Computed values

We ran PBE+D3(BJ) on Pt3Se4Te2 (space group P-3m1) (+1.5% biaxial strain in the (0001) plane) and found that its strain energy E_s is 5.135 meV per atom and its average in-plane stress (σ_xx + σ_yy)/2 (tensile > 0) is 2.566 GPa.
When Bi2S2Te (space group I4/mmm) (at 2 GPa) is calculated with PBEsol (remark: doubtful), the near-Fermi-level density of states (DOS, window half-width ≈ 0.2 eV) is 0.103 states/eV per atom.
In experiments on Hf (P63/mmc), the density is 13.31 g/cm³ (α, hexagonal, 293 K) and a = 3.195, c = 5.051 Å (α, hcp). We ran PBE on hcp Hf (space group P63/mmc) and found that its D_calc is 13.20 g/cm3, its ⟨d_NN⟩ is 3.133 angstrom, its lattice parameter along the a axis is 3.201 angstrom, its lattice constant c is 5.060 angstrom and its Hf-site bond length averaged over the 12 nearest neighbours is 3.167 angstrom.
When Ta2O5 (Pmmm) is measured, the volume is 12.73 Å³/atom (diffraction). When tantalum(V) oxide (space group Pbam, No. 55) is calculated with SevenNet-l3i5+D3(BJ) (machine-learned potential), the average volume per atom is 17 Å3/atom.